{"formula": "Ba2AlBiO6", "sg": "Fm-3m", "xc": "DFT-PBEsol", "remark": "doubtful: two programs disagree under PBEsol", "lowest Γ-point phonon frequency excluding acoustic modes (imaginary reported as negative) [cm-1]": 84.14}
{"formula": "Rb2Cd2F4BrCl", "sg": "I4mm", "xc": "MS-PBEl", "electron effective mass m* [mₑ]": 0.47}
{"formula": "GaAl3P3Sb", "sg": "R3m", "xc": "DFT (LDA)", "electron effective mass m* [mₑ]": 0.22}
{"formula": "Ru2PtNi", "sg": "Cmmm", "xc": "DFT-HSE06", "electronic DOS in a window of about ±0.2 eV centered on the Fermi energy [states/eV per atom]": 0.869, "⟨vF⟩ [10⁵ m/s]": 5.596, "VRH shear modulus G [GPa]": 153.8, "Young's modulus (Voigt–Reuss–Hill average) [GPa]": 394.4, "ν (Hill average)": 0.282, "polycrystalline longitudinal sound velocity [km/s]": 5.930}
{"formula": "BaS3", "sg": "P-421m", "xc": "PBEsol+D3", "calculated bandgap [eV]": 1.30, "lab value": "BaS3 (P-421m): band gap = 2.6 eV (film, 295 K, optical transmission)"}
{"formula": "Ca2GeTe3", "sg": "P-3m1", "xc": "TASK", "remark": "doubtful", "directionally averaged hole effective mass (harmonic mean) [mₑ]": 1.518}
{"formula": "NbRu3", "sg": "I4/mmm", "xc": "DFT-r2SCAN", "crystal density [g/cc]": 11.30, "average nearest-neighbor distance ⟨dNN⟩ [angstrom]": 2.729, "lattice parameter a [angstrom]": 3.859, "c [angstrom]": 7.819, "closest interatomic contact involving ruthenium [angstrom]": 2.729}
{"formula": "CrCoNi3", "sg": "Cm", "xc": "DFT-PBEsol", "mixing enthalpy with respect to I4/m CrCo4 and I4/m CrNi4 [meV atom⁻¹]": 16.64, "ν (Hill average)": 0.281, "polycrystalline longitudinal sound velocity [km/s]": 6.667, "transverse wave speed cT in a polycrystalline solid [km/s]": 3.682, "Debye temperature from elastic constants [K]": 559.3}
{"formula": "AgCuCdSnSe3S", "sg": "P1", "xc": "PET-OMat-S (machine-learned potential)", "transverse wave speed cT in a polycrystalline solid [km/s]": 1.782, "Debye temperature from elastic constants [K]": 201.0}
{"formula": "BaIrSnO6", "sg": "P312", "xc": "DFT-PBEsol", "remark": "not the ground state; without LO-TO splitting", "top zone-centre optical mode [cm-1]": 681}
{"formula": "SnZr3STe7", "sg": "P3m1", "xc": "HISS+SOC", "electronic DOS in a window of about ±0.4 eV centered on the Fermi energy [states/eV per atom]": 0.146}
{"formula": "Mo3WS4Se4", "sg": "P1", "xc": "rVV10", "volume [Å3/atom]": 19.9}
{"formula": "BaNi", "sg": "P63/mmc", "xc": "DFT-HSE06", "calculated bandgap [eV]": 0.00}
{"formula": "ScNiSn", "sg": "F-43m", "xc": "DFT (LDA)", "stiffness matrix element C44 [GPa]": 37.22, "ν (Hill average)": 0.321, "polycrystalline longitudinal sound velocity [km/s]": 5.124, "transverse wave speed cT in a polycrystalline solid [km/s]": 2.633, "Debye temperature from elastic constants [K]": 334.0}
{"formula": "La2SSeH2", "sg": "P-3m1", "xc": "MACE-MPA-0+D3(BJ) (machine-learned potential)", "stiffness matrix element C44 [GPa]": 54.39, "ν (Hill average)": 0.234, "polycrystalline longitudinal sound velocity [km/s]": 5.031, "transverse wave speed cT in a polycrystalline solid [km/s]": 2.966, "Debye temperature from elastic constants [K]": 371.3}
{"formula": "rocksalt NbC", "sg": "Fm-3m", "xc": "DFT-r2SCAN", "electronic DOS in a window of about ±0.2 eV centered on the Fermi energy [states/eV per atom]": 0.352, "⟨vF⟩ [10⁵ m/s]": 8.441}